First-principles data

1. KAc3SnS7 (P63): r2SCANh volume 26.5 Å³ per atom
2. Ba3Au2As2 (Immm): PBE volume 31.2 Å³ per atom
3. InBiCs₂F₆ (C2/m, No. 12): r2SCAN volume 24.1 Å³ per atom
4. SbSeOF7 (P-1): r2SCAN+D4 volume 17.3 Å³ per atom
5. Na₃BF₄I₂ (P2₁, No. 4): PBE volume 22.3 Å³ per atom
6. MoWC (Pmn2₁, No. 31): r2SCAN volume 12.4 Å³ per atom
7. V₂MgB₆ (P6/mmm, No. 191): PBE volume 8.2 Å³ per atom
8. Hg9O6Br2 (P1): r2SCAN+D4 volume 19.7 Å³ per atom
9. GaCl (Cmcm): PBE volume 26.2 Å³ per atom
10. matlockite (PbClF) (P4/nmm): HSE06+D3 volume 19.9 Å³ per atom [experimental value: volume = 20.31 Å³/atom (diffraction)]
11. HfY₂O₅ (Cm, No. 8): HSE06 volume 13.4 Å³ per atom
12. ZnKP₃O₉ (R3, No. 146): r2SCAN volume 15.3 Å³ per atom
13. FeO₂ (P4₂/mnm, No. 136): r2SCAN volume 9.9 Å³ per atom [experimental value: FeO2 (P1): volume = 14.21 Å³/atom (diffraction)]
14. high-temperature clinoenstatite (MgSiO3) (C2/c): PBE volume 10.5 Å³ per atom [experimental value: MgSiO3 (Pbca): volume = 10.42 Å³/atom (diffraction)]
15. Pb₂BaF₆ (I4/mmm, No. 139): r2SCAN volume 18.1 Å³ per atom
16. Fe₄Ba₄O₉ (Cmm2, No. 35): r2SCAN+U volume 15.5 Å³ per atom